Calculated properties

* monoclinic BaAg2TiF8 [P2/m, no. 10], -0.75% biaxial strain in the (100) plane: r2SCAN meta-GGA (remark: doubtful: two programs disagree under PBEsol) minimum first-shell coordination distance d_min of Ba 2.614 Å, maximum first-shell bond length around barium 2.722 Å
* tetragonal SrZnPdGe2 [I-4m2, no. 119]: r2SCAN+SOC calculated energy gap 0.0 eV
* orthorhombic In4AlP5 [Imm2, no. 44]: B3LYP calculated energy gap 2.0 eV [lab value: Al0.2In0.8P (P63mc): band gap = 1.8 eV (nanostructure, 300 K, broad cathodoluminescence peak assigned to the shell)]
* rhombohedral TiVO3 [R3c, no. 161]: GGA-PBEsol (remark: not the ground state) highest spin moment of any atom 1.100 μ_B
* orthorhombic IrPtAl2 [Cmmm, no. 65]: HSE06 hybrid DFT (remark: without LO-TO splitting) highest phonon wavenumber at q = 0 (without LO–TO splitting) 345 cm^-1
* SrSnBr6 [Fm-3m]: r2SCAN meta-GGA frequency of the lowest Γ-point optical mode (negative values denote imaginary frequencies) -34.57 cm^-1
* tetragonal CuInSn [P4_2/mmc, no. 131]: r2SCAN meta-GGA ρλ along the c-axis 10.95 10⁻¹⁶ Ω m²
* trigonal Cd3Zn3SeTe5 [P3m1, no. 156], +3% uniaxial strain along [0001]: GGA-PBEsol (remark: doubtful: the gap is so narrow that the bands may be crossed or inverted) calculated energy gap 0.1 eV
* trigonal In2Ga2PAs3 [P3m1, no. 156], +3.6% uniaxial strain along [0001], other dimensions held: r2SCAN meta-GGA ⟨d_NN⟩ 2.531 Å, minimum first-shell coordination distance d_min of Ga 2.492 Å, maximum first-shell bond length around gallium 2.519 Å
* triclinic NaLiCdSiS2Se2 [P1, no. 1]: GGA-PBEsol calculated minimum direct band gap 2.099 eV
* monoclinic Cs2SrPb2Se4 [C2/m, no. 12], -1.5% biaxial strain in the (001) plane: r2SCAN meta-GGA (remark: without LO-TO splitting) highest phonon wavenumber at q = 0 (without LO–TO splitting) 179 cm^-1
* monoclinic TiV3Mo2Ru2N4 [C2, no. 5]: GGA-PBEsol (remark: doubtful: it relaxed to a cell whose proportions differ from the given one's by over 8%) cell volume per atom 11 Å³/atom
* cubic Ni4InGe3 [Im-3m, no. 229], on the lattice of Ni4AlGe3: r2SCAN+rVV10 N(E) within ~0.2 eV of E_F 0.363 states/eV per atom, highest spin moment of any atom 0.000 μ_B
* rhombohedral In5Ga2Sb3As4 [R3m, no. 160], -2.4% uniaxial strain along [0001]: GGA-PBEsol E_strain 4.434 meV per atom, applied uniaxial stress (σ > 0 for tension) -2.002 GPa
* monoclinic Cd2GeO4 [C2/m, no. 12], on the lattice of Cd2SnO4: r2SCAN meta-GGA frequency of the lowest Γ-point optical mode (negative values denote imaginary frequencies) -116.4 cm^-1
* γ′-Pt3Al, -2.25% uniaxial strain along [111]: HSE06 hybrid DFT cell volume per atom 14 Å³/atom
* tetragonal AgScSe2 [I-42d, no. 122]: MS2 electron band mass 0.97 m_0
* tetragonal MgTiCu2 [P4/mmm, no. 123]: PET-OMat-S (machine-learned potential) stiffness matrix element C44 53.92 GPa, Poisson's ratio (Hill) 0.303
* trigonal LaScNi2Sn2 [P-3m1, no. 164]: r2SCAN meta-GGA cell length a 4.444 Å, c-axis lattice parameter 7.344 Å, crystal density 7.120 g cm⁻³, ⟨d_NN⟩ 2.753 Å, minimum first-shell coordination distance d_min of Sn 2.585 Å, maximum first-shell bond length around tin 3.334 Å
* orthorhombic BeCd3Se2Te2 [Fmm2, no. 42]: r2SCAN meta-GGA reciprocal of the direction-averaged inverse hole effective mass 0.291 m_0, highest zone-center phonon frequency of the computed cell 420.6 cm^-1, energy relative to the composition-weighted average of Be2SeTe and Cd2SeTe in their P-4m2 forms 17.46 meV per atom
* Ta2Nb4C3 [P3m1]: r2SCAN+SOC N(E) within ~0.2 eV of E_F 0.240 states/eV per atom
* tetragonal Li3CuCl4 [I-42m, no. 121]: PET-OMat-S (machine-learned potential) Voigt–Reuss–Hill shear modulus 9.46 GPa, VRH Young's modulus 25.60 GPa, stiffness matrix element C11 36.15 GPa, stiffness matrix element C12 25.51 GPa, stiffness matrix element C13 25.51 GPa, stiffness matrix element C33 36.55 GPa
* monoclinic InGaAl2N4 [C2/m, no. 12]: HSE06 hybrid DFT cell length a 9.981 Å, length of lattice vector b 2.991 Å, c-axis lattice parameter 5.218 Å, crystal density 6.375 g cm⁻³, ⟨d_NN⟩ 2.051 Å, β angle of the conventional unit cell 99.93 deg
* rhombohedral CaTlSeI [R3m, no. 160]: rVV10 formation energy from the elements -1.4 eV/atom
* triclinic CsRbSb2STe3 [P1, no. 1]: r2SCAN+D3(BJ)-ATM reciprocal of the direction-averaged inverse hole effective mass 1.867 m_0
* tetragonal HfZrNb2V4Ge4 [I4mm, no. 107]: PET-OMat-S (machine-learned potential) incompressibility 162 GPa
* triclinic CuPbAsO4 [P-1, no. 2], +1.5% biaxial strain in the (001) plane, other dimensions held: r2SCAN meta-GGA calculated minimum direct band gap 2.256 eV
* monoclinic Pt2P3N [P2_1, no. 4]: MACE-MPA-0 (machine-learned potential) cell volume per atom 15 Å³/atom
* trigonal Ga3AlN2P2 [P3m1, no. 156], -0.75% uniaxial strain along [11-20]: DFT-LDA N(E) within ~0.2 eV of E_F 0.092 states/eV per atom
* tetragonal Be5Se2Te3 [I-4m2, no. 119], at 6 GPa: r2SCAN meta-GGA relative change in volume ΔV/V_0 -7.460 %
* rhombohedral Y2Se3 [R-3m, no. 166]: DFT-LDA cell volume per atom 27 Å³/atom
* tetragonal TaVSi2SbP [P4mm, no. 99]: SevenNet-0 (machine-learned potential) (remark: doubtful: it relaxed to a cell whose proportions differ from the given one's by over 8%) highest zone-center phonon frequency of the computed cell 428.0 cm^-1